crystal & symmetry & system & method & result & experiment \\
\hline
Ca$_6$Mg$_2$N & Fm-3m & neutral vacancy on the N sublattice, 36-atom simulation cell & DFT (PBEsol) & average DOS within approximately ±0.4 eV of the Fermi level 0.884 states/eV per atom & - \\
DyPd2In & Fm-3m & - & DFT (r2SCAN) & mean atomic volume 19 Å3/atom & volume 18.97 Å³/atom (diffraction) \\